Q: What does HSE06 give for the (101) facet of Hf5AlPb2 (I4/mcm) (film 9.8 angstroms in thickness)?
A: The electron work function is 3.70 eV.

Task: estimate the SevenNet-l3i5 (machine-learned potential) result for Ti2Co7 (Fmmm).
Answer: ΔEf -0.23 eV/atom

Task: estimate the PET-OMAD-S (machine-learned potential) result for Zr4Pt2Pd2AlGa3 (Imm2).
Answer: bulk modulus 131 GPa

Task: estimate the r2SCAN50 result for Mg3Cd2BeS3Te3 (Cm) (remark: doubtful: it includes the strain energy of another functional's geometry).
Answer: energy of mixing ΔE_mix (reference states: Cd5BeS3Te3 and Mg5BeS3Te3, both in space group Cm) 24.99 meV/atom

Task: estimate the PBEsol result for L21 DyAu2In.
Answer: a-axis lattice constant 6.897 Å, calculated density 13.59 g/cc, average nearest-neighbor distance 2.987 Å and minimum atomic pair distance r_min 2.987 Å
In experiments on it, a = 6.885 Å.

Q: What does r2SCAN+D3(BJ) give for In2Se3S2 (Cm)?
A: The me* is 0.23 m_0.

Q: What does HLE16 give for I_Te in KTe (P63/mmc) (1 out of 16)?
A: The computed max. energy gap near EF is 1.251 eV and the computed ε(lowest unoccupied) − ε(highest occupied) is 0.000 eV.

Task: estimate the HSE06 result for the (11-20) facet of YScCS (P63mc) (film 5.3 angstroms in thickness).
Answer: ionization potential (IP) 3.94 eV

Task: estimate the r²SCAN result for Si_As (site 2 of 6) in In6AlAs6Sb (Cm) (1 out of 18).
Answer: substitutional energy 1.62 eV

Task: estimate the r²SCAN result for Cu5O8 (F-43m) (remark: doubtful).
Answer: magnetic moment per atom 0.38 μB/atom

Task: estimate the vdW-DF3-opt1 result for v_Tc× (6-fold site) in C14 Laves phase ScTc2 (P63/mmc) (supercell size: 36 atoms, chemical potential limit: Sc-rich) (remark: doubtful: it includes the strain energy of another functional's geometry).
Answer: defect formation enthalpy ΔHf 2.34 eV

Q: What does PET-OMat-S (machine-learned potential) give for AlVNb2O8 (Cm)?
A: The bulk modulus is 163 GPa.

Task: estimate the r²SCAN result for the (100) facet of Zr8Au (I4/mmm) (film 19.1 angstroms in thickness).
Answer: electron work function 3.40 eV

Task: estimate the HISS result for a slab cut parallel to the (11-20) plane of MnCuGa (film thickness ~8 Å).
Answer: DOS within ~0.2 eV of EF 0.281 states/eV per atom, near-EF spin polarization -22.17 % and max. atomic spin moment ms 4.312 μ_B

Q: What does PBEsol give for LaCuNiGe2 (P4/nmm)?
A: The volume per atom is 17.1 Å³ per atom.

Q: What does TM give for Nb_Si in wurtzite-stannite Cu2ZnSiS4 (1 out of 4)?
A: The computed ε(lowest unoccupied) − ε(highest occupied) is 0.399 eV.

Task: estimate the PBEsol result for v_Ni× (10-fold site) in Ni3Si4 (P-1) (35-atom supercell).
Answer: DOS within ~0.4 eV of EF 0.335 states/eV per atom

Q: What does MACE-MPA-0+D3(BJ) (machine-learned potential) give for MgZn2InGaO6 (Pm)?
A: The bulk modulus is 139 GPa.

Task: estimate the BEEF-vdW result for a neutral In vacancy in ScCoCuIn (F-43m) (32-atom cell, from the pure elements) (remark: doubtful: it includes the strain energy of another functional's geometry).
Answer: defect formation enthalpy ΔHf 2.32 eV

Task: estimate the PET-OMat-S (machine-learned potential) result for YIr4Ge6 (I-42m).
Answer: ΔEf -0.48 eV/atom

Task: estimate the r²SCAN result for the (10-11) facet of CaMg3 (P63/mmc) (film 7.9 angstroms in thickness).
Answer: average nearest-neighbor distance 3.155 Å, film thickness (nucleus to nucleus) 6.812 Å and minimum atomic pair distance r_min 3.054 Å

Q: What does r2SCAN+D3(BJ)-ATM give for ordered Mo0.875W0.125N (C2/m)?
A: The DOS within ~0.4 eV of EF is 0.367 states/eV per atom.

Task: estimate the HISS result for MgAg2GeS4 (I-4).
Answer: computed lowest direct band-gap energy E_dir 2.982 eV

Task: estimate the HSE06 result for Mg2Ag3PdZn2 (Fmmm).
Answer: computed bandgap energy 0.00 eV